Computed values

- trigonal Cd<sub>2</sub>Zn<sub>2</sub>S<sub>3</sub>Te (space group P3m1): r2SCAN meta-GGA lowest zone-center optical phonon frequency (negative if imaginary) 28.30 1/cm
- orthorhombic TaAu (space group Cmcm): DFT-LDA near-Fermi-level density of states (DOS, window half-width ≈ 0.2 eV) 0.706 states/eV per atom, mean magnitude of the group velocity on the Fermi surface 4.638 10⁵ m/s
- orthorhombic Ni<sub>5</sub>Al<sub>3</sub> (space group Cmmm), -1% biaxial strain in the (100) plane: OFR2 computed band-gap energy 0.00 eV
- orthorhombic Mo<sub>2</sub>InGaO<sub>8</sub> (space group Imm2): r2SCAN meta-GGA computed band-gap energy 0.00 eV
- monoclinic NbVB<sub>8</sub> (space group C2/m), at 12 GPa: DFT (PBEsol) lowest zone-center optical phonon frequency (negative if imaginary) 244.3 1/cm
- CaSF6 (space group C2): PET-MAD-S 1.6+D3(BJ) (machine-learned potential) (remark: doubtful: it relaxed to a cell whose proportions differ from the given one's by over 8%) V/N 13.3 Å³ per atom
- fluorite-type PtSn<sub>2</sub>: rev-vdW-DF2 V/N 23.9 Å³ per atom; vs measured: volume = 22.25 Å³/atom (diffraction)
- tetragonal LaZnGe<sub>3</sub> (space group I-4m2): DFT (PBEsol) lowest zone-center optical phonon frequency (negative if imaginary) 46.82 1/cm
- monoclinic BaAs<sub>2</sub>Bi (space group C2/m): ωB97X computed band-gap energy 4.37 eV
- monoclinic InGaS<sub>2</sub> (space group P2<sub>1</sub>/m), +2.4% biaxial strain in the (010) plane, other dimensions held: DFT-LDA lowest zone-center optical phonon frequency (negative if imaginary) 36.39 1/cm
- tetragonal Tl<sub>2</sub>SeBr<sub>6</sub> (space group I4/m): PET-OMat-S (machine-learned potential) formation energy from the elements -0.65 eV per atom
- In2PtAg (space group P4/mmm): rev-vdW-DF2 (remark: doubtful: it includes the strain energy of another functional's geometry) formation energy from the elements -0.13 eV per atom
- hexagonal GeCu<sub>3</sub> (space group P6<sub>3</sub>/mmc): r2SCAN meta-GGA V/N 12.4 Å³ per atom
- tetragonal NaCuC<sub>2</sub> (space group P4/mmm): B3PW91 computed band-gap energy 2.62 eV
- monoclinic ZrTi<sub>3</sub>Si<sub>2</sub>Ge<sub>2</sub> (space group Pm): HSE06 hybrid DFT (remark: doubtful: it includes the strain energy of another functional's geometry) formation energy from the elements -0.75 eV per atom
- tetragonal Hf<sub>2</sub>RuRh (space group P4/mmm): DFT (PBEsol) computed band-gap energy 0.00 eV
- rock-salt CdS (space group Fm-3m), +1% biaxial strain in the (001) plane: PET-OMat-S (machine-learned potential) V/N 21.1 Å³ per atom; vs measured: unstrained CdS (F-43m): volume = 24.81 Å³/atom (diffraction)
- hexagonal Li<sub>2</sub>Ba<sub>2</sub>SbAs (space group P-6m2): DFT (PBEsol) lowest zone-center optical phonon frequency (negative if imaginary) 62.99 1/cm
- tetragonal SrCdSn<sub>2</sub>P<sub>4</sub> (space group I-4): r2SCAN+D3(BJ)-ATM V/N 27.5 Å³ per atom
- orthorhombic PbCd<sub>2</sub>S<sub>3</sub> (space group Imm2), +3% uniaxial strain along [001]: DFT (PBEsol) strain energy per atom 1.252 meV atom⁻¹, applied uniaxial stress (σ > 0 for tension) 0.516 GPa
- Ag2SiSe3 (space group C2/c): DFT (PBEsol) lowest zone-center optical phonon frequency (negative if imaginary) -47.14 1/cm
- RbSiH2 (space group C2), +1% biaxial strain in the (100) plane: HSE06 hybrid DFT computed E<sub>g</sub> (direct) 3.027 eV
- tetragonal Ti<sub>2</sub>NbN<sub>3</sub> (space group I4/mmm): LAK (remark: doubtful: it includes the strain energy of another functional's geometry) formation energy from the elements -1.48 eV per atom
- trigonal CsScCdF<sub>6</sub> (space group P312): GAM (remark: doubtful) m<sub>h</sub>* (harmonic average over directions) 4.911 m0
- cubic Ti<sub>8</sub>CN (space group Fm-3m): r2SCAN meta-GGA near-Fermi-level density of states (DOS, window half-width ≈ 0.2 eV) 1.223 states/eV per atom
- tetragonal BaCaCu (space group P4/nmm): HSE06 hybrid DFT computed band-gap energy 0.00 eV
- rhombohedral SrNiSi<sub>2</sub> (space group R-3m): r2SCAN meta-GGA bulk resistivity at room temperature 15.6 μΩ-cm
- Ni4Au (space group C2/m): r2SCAN meta-GGA V/N 12.3 Å³ per atom
- tetragonal LaCuAl<sub>2</sub>Ga (space group I4mm), -3% biaxial strain in the (001) plane: rMS-RPBEl near-Fermi-level density of states (DOS, window half-width ≈ 0.2 eV) 0.252 states/eV per atom, strain energy per atom 14.67 meV atom⁻¹, average of the two in-plane principal stresses (tension taken as positive) -4.159 GPa
- tetragonal Cu<sub>2</sub>ZnBr<sub>4</sub> (space group P-42m): HSE06 hybrid DFT lowest zone-center optical phonon frequency (negative if imaginary) 46.84 1/cm
- tetragonal Ca<sub>4</sub>BiTeSBr (space group I-4m2): r2SCAN meta-GGA computed band-gap energy 1.50 eV
- TlAgNa2Br6 (space group R3): HISS V/N 29.7 Å³ per atom